Computed values

* tetragonal PbBaCl4 [P4/mmm]: optB88-vdW volume 30.8 A^3/atom
* alpha-Sr3P2O8: PET-OMAD-S (machine-learned potential) volume 12.6 A^3/atom [experiment: volume = 12.76 Å³/atom (diffraction)]
* monoclinic GaHg2CuTe2S2 [C2]: DFT-PBEsol volume 25.8 A^3/atom
* orthorhombic Y2La4Sb3P [Amm2]: PET-OMAD-S (machine-learned potential) volume 29.0 A^3/atom